We ran phonons at Γ and the response to a field (r2SCAN) on Ag₂InGaTe₂Se₂ in Pc and found that its static permittivity, as AMSET was given it is 11.1 and its polar phonon's effective energy is 21 meV.
We ran r2SCAN+U on the calcite-type iron borate(101̄4) surface in R3̄c and found that its ionization energy is 7.3 eV.
We ran r2SCAN on the Cs₂AlTi₂BO₈(110) surface in I4̄2d and found that its surface energy is 0.7 J/m2.
When cerium oxyselenide (Ce₂O₂Se) in Pnnm is calculated with HSE06, the theoretical least direct gap is 2.56 eV.
We ran AMSET without the carriers' screening of phonons (r2SCAN's bands fitted to HSE06's, with spin-orbit coupling) on TaCu₃Po₄ in P4̄3m (temperature: 600, bands: hse06, carriers: electrons, doping: 19) and found that its Seebeck coefficient with 10¹⁹ electrons per cm³ at 600 K by AMSET is -518 μV/K, its peak power factor with electrons at 600 K by AMSET is 51.3 μW/(cm K²), its peak power factor with electrons at 600 K by AMSET along the best axis is 51.3 μW/(cm K²), its ratio of the best axis's peak power factor with electrons at 600 K by AMSET to the worst axis's at that doping is 1.0 and its peak figure of merit with electrons at 600 K for an assumed lattice is 1.66.
When Hf₂GeO₆ in P4₂/mnm is calculated with HSE06, the theoretical least direct gap is 4.32 eV, the theoretical band gap with spin-orbit coupling is 4.33 eV, the density is 8.48 g/cm³ and the energy above competing phases is 92 meV/atom.
We ran r2SCAN+rVV10 on the In₂VTe₄(0001) surface in P3̄m1 and found that its ionization energy is 4.5 eV.
When KAl₃GeSb₂ in Pnnm is calculated with HSE06, the volume is 27 Å³/atom.
We ran HSE06 on Ba3Dy2Ag2O5Te2 in Cmcm (remark: 4f levels left out) and found that its theoretical band gap is 2.6 eV.
We ran optB86b-vdW on NaC₄ in Immm and found that its net moment is 0.0 μB/atom.
We ran r2SCAN on Ti2MoSi2N6 in P-3m1 and found that its energy of formation is -1.2 eV/atom.
We ran r2SCAN on ErPdHg in P6̄2m (remark: 4f moments left out) and found that its net moment is 0.0 μB/atom.
We ran rev-vdW-DF2 on Ta₃Te₄ in P6₃/m and found that its volume is 26 Å³/atom.
When the beta-copper aluminum oxide(210) surface is calculated with r2SCAN, the surface energy is 1.2 J/m2.
We ran r2SCAN on LaNbO4 in P21/c and found that its volume is 14 Å³/atom. As measured, LaNbO4 (C2/c) has a volume of 13.85 Å³/atom (diffraction).
When GdAlTeO₆ in P312 (temperature: 300) is calculated with Boltzmann equation in PET-OMat, on a structure that the potential relaxed and DFT didn't, the mean lattice thermal conductivity at 300 K by the Boltzmann equation in a learned potential is 8.11 W/(m K), the lattice thermal conductivity in its best direction at 300 K by the Boltzmann equation in a learned potential is 8.62 W/(m K), the lattice thermal conductivity in its worst direction at 300 K by the Boltzmann equation in a learned potential is 7.08 W/(m K), the ratio of the best direction's lattice thermal conductivity to the worst's at 300 K by the Boltzmann equation in a learned potential is 1.22, the mean lattice thermal conductivity with one isotope of each element at 300 K by the Boltzmann equation in a learned potential is 8.22 W/(m K) and the mean width of the phonons, as a share of their frequency, at 300 K by the Boltzmann equation in a learned potential is 1.09 %.